## rutile tin(IV) oxide (110) surface
G0W0@r2SCAN, with the vacuum from r2SCAN results
ionisation energy by G0W0: 9.59 eV
electron affinity by G0W0: 6.28 eV
observed: SnO2 (P42/mnm): electron affinity = 4.9 eV; SnO2 (rutile, P42/mnm): ionisation energy = 8.5 eV

## bilayer with SiH on top of In2Se3-oct
HSE06 with r2SCAN's spin-orbit shift results
remark: unreliable, as it has next to no gap
computed lower sheet's gap: 1.50 eV
computed upper sheet's gap: 2.91 eV

## Fm-3m SrO(100) on I23 Bi12SiO20(100)
r2SCAN+rVV10 with HSE06 band edges results
valence offset (film less substrate): 0.517 eV
conduction offset (film less substrate): 1.92 eV

## cubic SrF2 (110) deposited on orthorhombic Pb2OClF (001)
r2SCAN+rVV10 results
work of separation: 0.388 J/m²
shortest distance across: 2.41 Å
interface dipole: -0.718 eV